First-principles data

| crystal | symmetry | method | remark | computed Eg [eV] | measured |
|---|---|---|---|---|---|
| orthorhombic GeS | Pnma | DFT-HSE06 | - | 1.06 | band gap 1.69 eV (orthorhombic layered, 80 K, optical absorption) |
| NH4Na2Tl3Be2InAlF14 | P1 | DD-RSH-CAM with spin-orbit coupling | - | 6.38 | - |
| IrSbAs | P21/c | DFT-HSE06 | - | 1.31 | IrSbAs (phase not stated): band gap 0.4 eV (ceramic, approximate thermal gap, sintered sample, data up to 800 K, resistivity versus temperature) |
| ZnN4H8Cl2 | C2/m | DFT-HSE06 | - | 6.38 | - |
| Mg5Sn3C2N10 | R-3m | DD-r2SCANH with spin-orbit coupling | - | 4.26 | - |
| MgTiWO6 | R3 | DFT-HSE06 | - | 4.50 | - |
| AsO2 | Pnma | r2SCAN+rVV10 | - | 4.40 | - |
| Ba3Nb5O14N | Pc | r2SCANh | - | 3.32 | - |
| CoTiLiSi | F-43m | DFT-HSE06 | - | 1.99 | - |
| Be2SiTe4 | I-42m | DFT-HSE06 | - | 1.08 | - |
| BeMgTe2 | I-42d | DFT-HSE06 | - | 2.85 | - |
| CaTi2O4 | Cmcm | DFT-HSE06 | - | 0.00 | - |
| HgAg2SiO4 | Fmm2 | DFT-HSE06 | - | 1.15 | - |
| CaO2 | C2/c | DFT-HSE06 | - | 5.32 | - |
| NbHfGaO6 | P42nm | DFT-HSE06 | - | 3.83 | - |
| NdN | P63mc | DFT (LDA) | 4f levels left out | 1.45 | - |